First-principles data

Calculations on Al3NP2 (space group P-4m2, no. 115) (+1.5% uniaxial strain parallel to [001]) with PBEsol+D3 yield a calculated smallest direct gap of 0.247 eV.
Measurements on InP (P63mc) find a band gap of 1.42 eV (nanostructure, 300 K, photoluminescence). Calculations on wurtzite indium phosphide (space group P63mc, no. 186) (-2.4% uniaxial strain parallel to [11-20]) with r2SCAN yield a calculated smallest direct gap of 1.010 eV.
Measurements on Cs2HfCl6 (Fm-3m) find an optical gap of 5.6 eV (powder, photoluminescence excitation maximum of the intrinsic 375 nm emission). Calculations on vacancy-ordered double perovskite cesium hafnium chloride with LDA yield a calculated smallest direct gap of 3.916 eV.
Calculations on BaMg2P2 (space group P-3m1, no. 164) with N12 yield a calculated smallest direct gap of 1.771 eV.
Calculations on CsLiCdO2 (space group C2/m, no. 12) with HSE06 yield a calculated smallest direct gap of 2.987 eV.
Calculations on Ge3Si2 (space group R-3m, no. 166) (ε_biax = +1.5% in the (0001) plane) with OFR2 yield a calculated smallest direct gap of 0.521 eV.
Measurements on HfO2 (phase not stated) find a smallest direct gap of 5.9 eV. Calculations on HfO2 (hafnium oxide) (space group C2/m, no. 12) with vdW-DF-C09 yield a calculated smallest direct gap of 4.780 eV.
Calculations on KAgF2 (space group P63/mmc) with evGW0@r2SCAN yield a calculated smallest direct gap of 5.537 eV.
Calculations on MgHfN2 (space group R-3m, no. 166) (-1.5% uniaxial strain parallel to [0001]) with DD-PBE0 yield a calculated smallest direct gap of 3.248 eV.
With HSE06, we obtain for K2NaH2F (space group Cm) (+2.4% biaxial strain in the (001) plane, other dimensions held) a calculated smallest direct gap of 4.460 eV.
With HSE06, we obtain for Ba2GaSbO6 (space group Fm-3m, no. 225) a calculated smallest direct gap of 2.092 eV.
Experimentally, unstrained LaGaO3 (orthorhombic perovskite, Pnma) has a band gap of 4.4 eV. With HSE06, we obtain for rhombohedral LaGaO3 (space group R-3c) (+3.6% uniaxial strain along [1-100], other dimensions held) a calculated smallest direct gap of 5.057 eV.
With PBEsol, we obtain for In4AlAs5 (space group I-4m2) (on the lattice of In4AlP5) a calculated smallest direct gap of 0.565 eV.
Calculations on Cd2Zn2SeTe3 (space group Cm, no. 8) with DD-r2SCANH yield a calculated smallest direct gap of 1.730 eV.
In the lab, unstrained Li2CdSnS4 (orthorhombic, Pmn21) shows a band gap of 3.26 eV. Calculations on Li2CdSnS4 (space group I-42m) (+1.5% biaxial strain in the (001) plane) with HSE06 yield a calculated smallest direct gap of 2.887 eV.
With vdW-DF3-opt2, we obtain for Li5NCl2 (space group R-3m) a calculated smallest direct gap of 2.101 eV.
Calculations on Rb2MgCdAs2 (space group P-4m2, no. 115) with MN15-L yield a calculated smallest direct gap of 0.720 eV.
With LDA, we obtain for SnTe2 (space group Fdd2) a calculated smallest direct gap of 0.509 eV.
With r2SCAN, we obtain for KRbTl2O2 (space group Cm, no. 8) a calculated smallest direct gap of 2.034 eV.
With r2SCAN+SOC, we obtain for Ag2CdGeSe2Te2 (space group C2, no. 5) (+0.5% uniaxial strain parallel to [010]) (remark: doubtful: the gap is so narrow that the bands may be crossed or inverted) a calculated smallest direct gap of 0.142 eV.
With HSE06, we obtain for antiperovskite potassium auride oxide a calculated smallest direct gap of 1.564 eV.
With HISS, we obtain for HfS (hafnium monosulfide) (space group I41md, no. 109) (ε_biax = -2% in the (001) plane) a calculated smallest direct gap of 0.713 eV, an energy relative to the unstrained cell of 15.62 meV/atom and a mean in-plane stress, positive in tension of -7.583 GPa.
Calculations on BeCdGe2P4 (space group I-4, no. 82) with HSE06 yield a calculated smallest direct gap of 2.005 eV, a hole mass (harmonic mean over directions) of 0.252 m_e, a shear modulus (Hill average) of 52.46 GPa, a Young's modulus (Hill average) of 129.9 GPa, an elastic constant C11 of 131.4 GPa and an elastic constant C12 of 56.35 GPa.
Calculations on Al2PAsO8 (space group Cmmm, no. 65) with M06-SX yield a calculated smallest direct gap of 4.715 eV.